1. trigonal Ag3 Al1 Ga2 S6 (P31m, no. 157), P31m-ordered, unlike-pair fraction 33%: r2SCAN meta-GGA mean atomic volume 19 Å³/atom
2. scheelite-type PbWO4 (I41/a), -0.5% uniaxial strain along [001]: HSE06 hybrid DFT average lateral strain 0.157 %
3. monoclinic Ag1 O5 Se2 (C2/c, no. 15), -1.5% equibiaxial strain in (001): SevenNet-l3i5+D3(BJ) (machine-learned potential) elastic strain energy 0.955 meV atom⁻¹, average in-plane stress (σxx + σyy)/2 (tensile > 0) -0.667 GPa
4. trigonal ordered Sn1.25Si0.75Pb (P3m1, no. 156), -1.5% equibiaxial strain in (11-20): HSE06 hybrid DFT DOS within ~0.4 eV of EF 0.119 states/eV per atom
5. trigonal Al2 Ga1 P3 (P3m1, no. 156): PBEsol+D3(BJ) mean atomic volume 20 Å³/atom
6. triclinic C6H2B2Cl2Te4 (P-1, no. 2), pressurized to 2 GPa: HSE06+D3 computed bandgap 2.4 eV
7. rhombohedral Co2 Ni1 Pt2 (R3m, no. 160): r2SCAN meta-GGA DOS within ~0.2 eV of EF 0.751 states/eV per atom, spin polarization ratio near the Fermi energy -61.55 %, maximum local spin moment 2.229 Bohr magnetons
8. trigonal F6 Hf1 Mg1 (P-31c, no. 163): HSE06 hybrid DFT computed bandgap 10.1 eV
9. monoclinic S4 Sn1 Te2 Ti2 (Cm, no. 8): MN15-L DOS within ~0.2 eV of EF 0.223 states/eV per atom
10. rhombohedral Cu3 Ru2 (R-3m, no. 166): PET-OMat-S (machine-learned potential) formation energy 0.1 eV per atom
11. Al5P4As (R-3m): HSE06 hybrid DFT (remark: doubtful: it includes the strain energy of another functional's geometry) formation energy -0.4 eV per atom
12. rhombohedral Ba6 Ni5 O15 (R32, no. 155), +1% equibiaxial strain in (10-10): r2SCAN meta-GGA maximum local spin moment 1.619 Bohr magnetons, elastic strain energy 1.655 meV atom⁻¹, average in-plane stress (σxx + σyy)/2 (tensile > 0) 2.141 GPa
13. tetragonal Ge1 Pt1 Si1 V1 (P4mm, no. 99), in the PtNiGeSi lattice: DFT (PBEsol) DOS within ~0.2 eV of EF 0.700 states/eV per atom, average Fermi velocity 2.841 10⁵ m/s
14. TaMoC2 (P-6m2): DFT-LDA DOS within ~0.2 eV of EF 0.492 states/eV per atom, average Fermi velocity 3.751 10⁵ m/s
15. orthorhombic Cu3 Ni2 (Immm, no. 71), -1% equibiaxial strain in (100): DFT (PBEsol) DOS within ~0.2 eV of EF 1.027 states/eV per atom, maximum local spin moment 0.000 Bohr magnetons, elastic strain energy 2.366 meV atom⁻¹, average in-plane stress (σxx + σyy)/2 (tensile > 0) -3.569 GPa
16. La2NiCu (P21/m): r2SCAN meta-GGA mean atomic volume 24 Å³/atom
17. cubic Al1 Li1 Pd1 Zr1 (P-43m, no. 215): mBEEF DOS within ~0.4 eV of EF 0.272 states/eV per atom
18. orthorhombic Al2 Cu1 Ni2 Pt1 (Amm2, no. 38), +1.6% strain along [001], no Poisson relaxation: EAM (force field) elastic strain energy 1.542 meV atom⁻¹, uniaxial stress (tension positive) 2.329 GPa
19. tetragonal Re8 V1 (I4/mmm, no. 139): r2SCAN meta-GGA DOS within ~0.2 eV of EF 0.892 states/eV per atom
20. Au2Pb (Fm-3m): DFT (PBEsol) formation energy 0.2 eV per atom; vs experimental value: Au2Pb (Fd-3m): formation enthalpy = -9.3 kJ/mol, or -0.03213 eV/atom (298 K, drop solution calorimetry in liquid lead)
21. monoclinic Ga2 S3 Te2 (C2/m, no. 12): r²SCAN+D3(BJ) computed bandgap 0.8 eV
22. tetragonal Mn1 Ni7 (I4/mmm, no. 139): DFT (PBEsol) mean atomic volume 11 Å³/atom
23. hexagonal Ba1 Cu2 Ru3 (P6/mmm, no. 191): HSE06 hybrid DFT computed bandgap 0.0 eV
24. VTa2Si2 (P4/mbm): MACE-MPA-0 (machine-learned potential) K0 222 GPa
25. hexagonal Ru1 Sc6 Se2 (P-62m, no. 189): r2SCAN meta-GGA formation energy -0.9 eV per atom
26. triclinic C4 N5 S3 (P-1, no. 2), +2% [010] uniaxial strain: r²SCAN+D4 DOS within ~0.4 eV of EF 0.181 states/eV per atom, elastic strain energy 0.386 meV atom⁻¹, uniaxial stress (tension positive) 0.460 GPa
27. orthorhombic Al1 La2 Pd2 (Fdd2, no. 43): DFT (PBEsol) computed bandgap 0.0 eV
28. Hf2NiAl3 (R-3m): DFT (PBEsol) K0 139 GPa
29. rhombohedral Al1 Cl3 (R-3, no. 148): HSE06+BSE lowest direct exciton binding energy 1.764 eV, first bright exciton energy EX 5.879 eV, 589 nm refractive index with excitonic contributions included 1.920; vs experimental value: Al1 Cl3 (C2/m): refractive index = 1.56 (at 589 nm)
30. Sn3As4 (P-43m): MS2 mean atomic volume 27 Å³/atom
31. monoclinic Sn2 Te5 (C2/m, no. 12): PET-MAD-S 1.6 (machine-learned potential) lowest optical phonon frequency at Γ (imaginary shown as negative) 25.07 1/cm
32. Li2Si3O7 (Pbcm), +1.6% uniaxial strain along [100], other dimensions held: HSE06 hybrid DFT nearest-neighbor distance averaged over all atoms 1.662 Å, distance from oxygen to the closest atom in its first coordination shell 1.582 Å, distance from O to its farthest first-shell neighbor 1.658 Å